Within DFT (r2SCAN), tetragonal Au$_2$Pd$_9$Mg$_{10}$ in I4/mmm, No. 139 is found to have a volume per atom of 15.9 Å³ per atom.

Within DFT (r2SCAN), orthorhombic Ir$_2$PaBa in Pmmn, No. 59 is found to have a volume per atom of 25.8 Å³ per atom.

orthorhombic Ba$_2$Na$_3$KO$_4$ in Cmme, No. 67 was studied in DFT (r2SCAN), where its volume per atom equals 18.1 Å³ per atom.

Within DFT (r2SCAN), trigonal Mg$_2$CaAs$_2$ in P$\bar{3}$m1, No. 164 is found to have a volume per atom of 23.3 Å³ per atom. When it is measured, the volume is 23.26 Å³/atom (diffraction).

Within DFT (r2SCAN), tetragonal CdCuHf$_2$ in P4/nmm, No. 129 is found to have a volume per atom of 19.0 Å³ per atom.

Within DFT (r2SCAN), hexagonal AlNiTb in P$\bar{6}$2m, No. 189 is found to have a volume per atom of 18.0 Å³ per atom. In the lab, AlNiTb (P-62m) shows a volume of 18.21 Å³/atom (diffraction).

Within r2SCAN+rVV10, monoclinic BiO$_2$ in C2/c, No. 15 is found to have a volume per atom of 14.0 Å³ per atom. Experiment gives it a volume of 13.98 Å³/atom (diffraction).

Within DFT (r2SCAN), orthorhombic Al$_4$La$_3$BaGe$_2$ in Amm2, No. 38 is found to have a volume per atom of 27.3 Å³ per atom.

Within r2SCAN+rVV10, NaYTe2 in R-3m is found to have a volume per atom of 31.3 Å³ per atom.

orthorhombic ZrScO$_2$Br$_2$ in Pmm2, No. 25 was studied in HSE06+D3, where its volume per atom equals 19.8 Å³ per atom.

Within DFT (r2SCAN), LiHf(CN2)N in R-3m is found to have a volume per atom of 11.6 Å³ per atom.

half-Heusler PtHfGe was studied in r2SCAN+rVV10, where its volume per atom equals 19.1 Å³ per atom.

Sc2O3 in R-3c was studied in DFT (r2SCAN), where its volume per atom equals 11.7 Å³ per atom. In experiments on Sc2O3 (Ia-3), the volume is 11.92 Å³/atom (diffraction).

Within DFT (r2SCAN), monoclinic ScLu$_2$B$_3$O$_9$ in C2/c, No. 15 is found to have a volume per atom of 10.1 Å³ per atom.

rhombohedral LaNaTe$_2$ in R$\bar{3}$m, No. 166 was studied in r2SCAN+rVV10, where its volume per atom equals 34.3 Å³ per atom.

Within DFT (r2SCAN), orthorhombic AgCaSi in Pnma, No. 62 is found to have a volume per atom of 20.7 Å³ per atom.